DFT results

Compound	Symmetry	Method	Least direct gap by evGW0 [eV]	experiment
O8SnZr3	P1, triclinic	evGW0 from r2SCAN	5.74	-
orthorhombic perovskite O3ScY	-	evGW0 from r2SCAN	7.56	-
Ga2SiTe	I-42d, tetragonal	evGW0 from r2SCAN	1.76	-
normal spinel Al2MgO4	-	evGW0 from r2SCAN	9.07	-
CsK2Au3Sb2	R-3m	evGW0 from r2SCAN	1.82	-
monoclinic InO4Ta	-	evGW0 from r2SCAN	6.15	-
Al2O12Se3	R-3, rhombohedral	evGW0 from r2SCAN	7.73	-
AlLa3O6	Cmc21, orthorhombic	evGW0 from r2SCAN	7.51	-
Al4CO4	Cmc21	evGW0 from r2SCAN	6.66	-
alpha-Al2O4Sr	-	evGW0 from r2SCAN	7.76	optical gap = 6.5 eV (onset of fundamental absorption in VUV spectra)
ClF3Si	Cmc21, orthorhombic	evGW0 from r2SCAN	11.46	-
pyrochlore Cd2O7Sb2	-	evGW0 from r2SCAN	3.19	-